{"formula": "Ca12Al14O33 (C12A7)", "sg": "I-4, No. 82", "xc": "r2SCAN", "lattice parameter a [Å]": 11.997, "c [Å]": 11.897}
{"formula": "pyrochlore Y2Ti2O7", "sg": "Fd-3m", "experiment": "a = 10.095 Å (pyrochlore, X-ray diffraction)", "xc": "HSEsol", "lattice parameter a [Å]": 9.993}
{"formula": "TaFe2", "sg": "P63/mmc", "experiment": "a = 4.8, c = 7.84 Å (MgZn2 type (C14))", "xc": "r2SCAN", "lattice parameter a [Å]": 4.862, "c [Å]": 7.909}
{"formula": "SrB6 (strontium hexaboride)", "sg": "Pm-3m, No. 221", "experiment": "a = 4.198 Å (CaB6 type, 300 K, X-ray diffraction)", "xc": "rev-vdW-DF2", "lattice parameter a [Å]": 4.182}
{"formula": "Tb2Ba3P4S16", "sg": "Pbcn, No. 60", "experiment": "a = 19.113, b = 10.261, c = 12.616 Å (293 K, diffraction, on the paper's own axes)", "xc": "SCAN", "lattice parameter a [Å]": 19.253, "cell parameter along the b axis [Å]": 10.328, "c [Å]": 12.675}
{"formula": "ZrCuCsS3", "sg": "Cmcm, No. 63", "experiment": "a = 3.781 Å (single crystal, 293 K, single-crystal X-ray diffraction, on the paper's own axes)", "xc": "optB86b-vdW", "lattice parameter a [Å]": 3.763, "cell parameter along the b axis [Å]": 15.276, "c [Å]": 9.796}
{"formula": "Ti5Ge3", "sg": "P63/mcm, No. 193", "experiment": "a = 7.537, c = 5.223 Å (Mn5Si3 type, X-ray diffraction)", "xc": "optB86b-vdW", "lattice parameter a [Å]": 7.534, "c [Å]": 5.172}
{"formula": "wurtzite-stannite Cu2CdGeS4", "sg": "Pmn21", "experiment": "a = 7.692, b = 6.555, c = 6.299 Å (diffraction, on the paper's own axes)", "xc": "HSE06", "lattice parameter a [Å]": 7.740, "cell parameter along the b axis [Å]": 6.588, "c [Å]": 6.323}
{"formula": "CuTlSe2", "sg": "I-42d, No. 122", "experiment": "a = 5.844, c = 11.65 Å (chalcopyrite, 298 K, low-temperature form)", "xc": "LAK", "lattice parameter a [Å]": 6.011, "c [Å]": 12.109}
{"formula": "beta-iron monoboride", "sg": "Pnma, No. 62", "experiment": "a = 5.505 Å (powder XRD, on the paper's own axes)", "xc": "PBE", "lattice parameter a [Å]": 5.409}
{"formula": "haydeeite (Cu3MgO6H6Cl2)", "experiment": "a = 6.273, c = 5.747 Å (293 K, diffraction)", "xc": "rev-vdW-DF2", "lattice parameter a [Å]": 6.255, "c [Å]": 5.746}
{"formula": "Nd3Te4", "sg": "I-43d, No. 220", "experiment": "a = 9.43 Å (diffraction)", "xc": "r2SCAN", "lattice parameter a [Å]": 9.558}
{"formula": "Cs2W3O12Te", "sg": "P63, No. 173", "experiment": "a = 7.328, c = 12.408 Å (296 K, diffraction)", "xc": "AM05", "lattice parameter a [Å]": 7.349, "c [Å]": 12.679}
{"formula": "SnGa4Se7", "sg": "Pc, No. 7", "experiment": "a = 7.577, b = 6.666, c = 13.023 Å (293 K, X-ray diffraction, on the paper's own axes)", "xc": "rVV10", "lattice parameter a [Å]": 7.738, "cell parameter along the b axis [Å]": 6.786, "c [Å]": 13.277, "unit cell parameter beta [degrees]": 107.12}
{"formula": "Ba2B10O17", "sg": "P-1, No. 2", "xc": "HSE06", "remark": "it relaxed far from the starting structure", "lattice parameter a [Å]": 6.745, "cell parameter along the b axis [Å]": 10.051, "c [Å]": 10.190, "unit-cell parameter α [degrees]": 75.29, "unit cell parameter beta [degrees]": 82.51, "angle between the a and b axes [degrees]": 72.30}
{"formula": "CuNd2BaO5", "sg": "P4/mbm, No. 127", "experiment": "a = 6.695, c = 5.819 Å (diffraction)", "xc": "r2SCAN", "lattice parameter a [Å]": 6.720, "c [Å]": 5.824}